First-principles data

| formula | symmetry | system | method | remark | result | measured |
|---|---|---|---|---|---|---|
| wurtzite-stannite copper zinc silicon sulfide | - | - | Pollmann-Büttner model on r²SCAN+rVV10, with the ions' screening | - | direct excitonic binding energy corrected for screening by lattice polarization 0.0421 eV; direct-exciton radius r_exc including lattice polarization 19.4 angstrom | - |
| Lu2Mo4O15 | P2_1/c | - | harmonic phonons in HSE06 (as a correction to r²SCAN's) | - | average phonon frequency (HSE06) 388 cm-1; vibrational zero-point energy (ZPE) with the HSE06 hybrid functional 72.1 meV per atom; phonon ω_min over cell-doubling q (HSE06, < 0 if imaginary) 36 cm-1; highest phonon wavenumber from the HSE06 hybrid functional 1028 cm-1; one-dimensional root-mean-square displacement of oxygen at 0 K (HSE06) 0.0652 angstrom; average O force constant calculated with the HSE06 hybrid functional 278 N/m | - |
| InAlN2 | Pmc21 | - | r²SCAN | - | calculated band gap 1.78 eV | Al0.5In0.5N (alloy, wurtzite, P63mc): optical gap 2.56 eV (film, sputtered on sapphire, degenerate n-type 10^20-10^21 cm-3, Burstein-Moss shifted) |
| CaNi6Si4 | P-6m2 | - | r²SCAN | - | product λ⟨ω²⟩ of EPC constant and mean square phonon frequency in r2SCAN, with any SOC correction 215 meV²; α²F-weighted log-average phonon energy from r2SCAN, including any correction for SOC 22.6 meV | - |
| AgIn5S8 | F-43m | - | an optimally tuned hybrid (PBE-based, with a spin-orbit correction) | - | min. direct gap minus E_g (optimally tuned hybrid DFT) 0.06 eV | - |
| wurtzite-derived Zn2SbN3 | Cmc21 | - | HSE06 | - | calculated band gap 1.51 eV | Zn2SbN3 (alloy, P63mc): band gap 1.55 eV (film, 4.25 K, near-band-edge photoluminescence) |
| Pr3SnN | Pm-3m | - | r²SCAN+rVV10 | 4f moments left out | net magnetization 0.00 μ_B/atom | - |
| SrNd2O4 | Fd-3m | - | r²SCAN | - | volumetric mass density 5.60 g cm⁻³; energy above the lowest-energy combination of other phases 51 meV per atom | - |
| Na2GeTeO6 | P-31c | temperature: 300 | HSE06 | - | phonon thermal conductivity in the direction of highest conductivity at room temperature from HSE06 Boltzmann transport calculations 10.72 W m-1 K-1; directionally averaged lattice thermal conductivity κ_L of the isotopically pure crystal at room temperature from the HSE06 phonon BTE 8.25 W m-1 K-1; four-phonon scattering rate normalized to the total rate for heat-carrying phonons at room temperature (BTE at the HSE06 level) 6.7 %; phonon mean free path at 50% cumulative lattice thermal conductivity at room temperature (BTE, HSE06) 35.9 nm; HSE06 lattice thermal conductivity in the a direction at room temperature from the phonon BTE 10.72 W m-1 K-1; lattice thermal conductivity κ_b at room temperature from HSE06 BTE calculations 10.72 W m-1 K-1 | - |
| Hf2ZrN4 | Pnma | - | r²SCAN+rVV10 | - | G 129 GPa; Young's modulus (Y) 323 GPa | - |
| Ag2MgGeSe4 | I-4 | - | r²SCAN | - | average volume per atom 25.8 Å³ per atom | - |
| Zn2Sn2As3P (11-1) | C2 | - | r²SCAN+rVV10 | - | surface energy σ 0.83 J/m² | - |
| Cu2TiSe3 | C2/m | - | HSE06 | - | calculated minimum vertical gap between the valence and conduction bands 0.97 eV | - |
| ZrGeSb | P4/nmm | - | PBEsol | - | calculated band gap 0.00 eV | - |
| double perovskite Sr2ZnIrO6 | P2_1/c | - | r²SCAN | - | net magnetization 0.00 μ_B/atom | - |
| Rb2Ba(CO3)2 | R-3m | - | r²SCAN | - | G 15 GPa; Young's modulus (Y) 41 GPa | - |
| MgVF5 | C2/c | - | r²SCAN | the magnetic order is undecided | maximum on-site magnetic moment 1.51 Bohr magnetons; saturation magnetic polarisation J_s 0.27 T | - |
| Ti4Al2CN | P-3m1 | - | r²SCAN | - | volumetric mass density 4.19 g cm⁻³; energy above the lowest-energy combination of other phases 4 meV per atom; E_coh per atom 5.82 eV/atom; density of states at the Fermi level 0.51 per eV per atom | Ti2AlC0.5N0.5 (alloy, 211 MAX phase, P63/mmc): density 4.2 g/cm³ |
| Sc3ReO | R-3c | - | r²SCAN, from the optical spectrum | - | Drude plasma frequency 3.05 eV | - |
| CuIn2AsTe2 | Cc | - | HSE06 | - | ΔH_f -0.38 eV/atom | - |
| GeSiS3 | C2/m | - | r²SCAN+rVV10 | - | ΔH_f -0.51 eV/atom | - |
| CdIn2GeAs4 | I-42m | - | Boltzmann equation in r²SCAN+rVV10 | - | proportion of κ_L due to wave-like phonon tunnelling at room temperature (Boltzmann equation, r2SCAN) 0.87 %; ratio of largest to smallest principal lattice thermal conductivity at room temperature from the phonon Boltzmann equation at the r²SCAN level 1.08; smallest principal value of the lattice thermal conductivity tensor at room temperature from the Boltzmann transport equation with r²SCAN 9.30 W m-1 K-1; average phonon linewidth-to-frequency ratio at room temperature from the Boltzmann transport equation with r2SCAN 1.13 %; average lattice thermal conductivity at room temperature (r2SCAN+rVV10) 9.78 W m-1 K-1 | - |
| Li2FeInO4 | I-4m2 | - | r²SCAN+U, with HSE06's ε∞ | - | static k value 29.3 | - |
| zinc-blende ZnS | F-43m | - | DD-RSH-CAM with spin-orbit coupling | - | calculated DD-RSH-CAM E_g(min. direct) − E_g(fundamental) 0.00 eV | - |